Computed values

When tetragonal Mn$_{6}$FeCo [No. 123] is calculated with r²SCAN+DMFT at 600 K with a fixed double counting, paramagnetic, from the conductivity under 0.5 eV, the effective plasma frequency ω$_{p}$ from the DMFT optical spectral weight below 0.5 eV is 4.94 eV.

When As2TeSe2 [C2/m] is calculated with HSE06 hybrid DFT, the computed smallest direct gap is 1.13 eV.

When cubic perovskite lead hafnium oxide is calculated with r2SCAN meta-GGA, the calculated density is 10.21 g/cm3, the E$_{compound}$ − E$_{competing}$ phases is 61 meV atom⁻¹ and the cohesive energy (E$_{coh}$) is 6.26 eV atom⁻¹.

When monoclinic BaYbCo$_{4}$O$_{7}$ [No. 9] is calculated with r²SCAN+U+rVV10, the calculated density is 6.33 g/cm3 and the E$_{compound}$ − E$_{competing}$ phases is 19 meV atom⁻¹.

When corundum-type indium sulphide is calculated with phonons at Γ and the response to a field (r²SCAN), the AMSET input static dielectric constant ε$_{0}$ is 18.8 and the effective polar optical phonon energy ħω_po is 35 meV.

We ran r2SCAN meta-GGA on Bi2TiO5 [Cmc21] and found that its r2SCAN high-frequency relative permittivity is 5.09.

We ran r²SCAN+rVV10 on Ba3Lu4O9 [R3] and found that its net spin moment is 0.00 μB per atom.

When monoclinic K$_{2}$Nb$_{3}$Br$_{9}$ [No. 12] is calculated with G₀W₀@r²SCAN, the fast impact-ionisation onset E$_{onset}$ (electrons, G0W0) is 5.86 eV, the computed G0W0 quasiparticle gap used in the ionisation rate calculation is 2.35 eV, the onset energy of fast impact ionization for holes (G0W0) is 5.2 eV and the G_0W_0 lifetime τ$_{e}$ at E − E$_{CBM}$ = 15 eV is 0.84 fs.

When kesterite Cu$_{2}$ZnSiTe$_{4}$ is calculated with derived from AMSET without the carriers' screening of phonons (r²SCAN's bands fitted to HSE06's, with spin-orbit coupling), and from the phonons' Boltzmann equation (r²SCAN+rVV10), the maximum figure of merit zT under electron doping at 300 K based on the computed lattice thermal conductivity is 0.0474.

When LaPaTe4 [R-3m] is calculated with r²SCANh, the net spin moment is 0.00 μB per atom.

We ran r2SCAN meta-GGA on hexagonal LaMg$_{4}$Cu [No. 189] and found that its net spin moment is 0.00 μB per atom.

Experiment gives LiRuIn2 (Fm-3m) a volume of 16.69 Å³/atom (diffraction). We ran r²SCAN+rVV10 on cubic LiRuIn$_{2}$ [No. 225] and found that its mean atomic volume is 16.7 A^3/atom.